Computed values

Na2YBiTe2Se2 (space group P2/m) was studied in LDA, where its volume equals 27.9 Å³ per atom. Within HISS, B2 N1 P1 (space group R3m) ((0001) in-plane biaxial strain of +1.5%) is found to have a volume of 8.8 Å³ per atom. Within PET-OMat-S (machine-learned potential), Hf1 Ni6 Sb1 (space group P4/mmm) is found to have a volume of 12.9 Å³ per atom. In2Te (space group R-3m) (at 8 GPa) was studied in MACE-MPA-0 (machine-learned potential), where its volume equals 26.5 Å³ per atom. Within PET-OMAD-S (machine-learned potential), Mo1 Ta1 W2 (space group Pm) is found to have a volume of 16.0 Å³ per atom. Al4BSb5 (space group R3m) was studied in optB88-vdW, where its volume equals 27.9 Å³ per atom. Within vdW-DF3-opt2, Ag1 Ba2 Sr1 (space group P4mm) is found to have a volume of 43.1 Å³ per atom. Within MACE-MPA-0 (machine-learned potential), Al1 Ir2 Mg2 (space group Immm) is found to have a volume of 17.1 Å³ per atom. Within r²SCAN, Hg1 Pb2 S4 Sn1 (space group Pmm2) is found to have a volume of 24.7 Å³ per atom. Within r²SCAN, Pt6 V1 W1 (space group P-6m2) is found to have a volume of 15.0 Å³ per atom. Within AM05, Te1 Ti2 (space group I4/mmm) is found to have a volume of 17.8 Å³ per atom. Within LDA, Ga1 K1 S4 Sn1 (space group I-4) ((001) in-plane biaxial strain of +1.5%) is found to have a volume of 26.6 Å³ per atom. Within GGA-PBEsol, Mo1 O3 (space group P63) ((10-10) in-plane biaxial strain of +2.4%) is found to have a volume of 12.6 Å³ per atom. In the lab, unstrained Mo1 O3 (Pnma) shows a volume of 12.69 Å³/atom (diffraction). Within PET-OMat-S (machine-learned potential), Al1 Mo1 Ti2 (space group Fm-3m) is found to have a volume of 16.0 Å³ per atom. Within rVV10, F1 In1 (space group P4/nmm) is found to have a volume of 20.2 Å³ per atom. Within AM05, Ru3 Sc2 Si3 Ti1 (space group Amm2) is found to have a volume of 14.6 Å³ per atom. Within GFN1-xTB (tight binding), As3 Ga4 In1 P2 (space group R3m) (at 4 GPa) is found to have a volume of 22.4 Å³ per atom. Within HSE, MoWGe4 (space group Cmmm) is found to have a volume of 14.9 Å³ per atom. Ga4 Lu1 Ti2 (space group I4/mmm) (uniaxial strain ∥ [001]: +3.6%) was studied in PET-OMAD-S (machine-learned potential), where its volume equals 17.1 Å³ per atom. Within GGA-PBEsol, Ga1 Li1 S1 Se1 (space group I212121) ((001) in-plane biaxial strain of -1.5%) is found to have a volume of 21.0 Å³ per atom. Al1 Au1 Cd1 Te3 (space group Cm) was studied in WC, where its volume equals 31.4 Å³ per atom. Au2 Ba1 Te2 (space group I4/mmm) was studied in revTPSS, where its volume equals 27.6 Å³ per atom. Within r²SCAN, half-Heusler HfIrAs (space group F-43m) is found to have a volume of 18.8 Å³ per atom. Within GFN1-xTB (tight binding), As6 In7 P1 (space group R3m) (at 2 GPa) is found to have a volume of 26.9 Å³ per atom.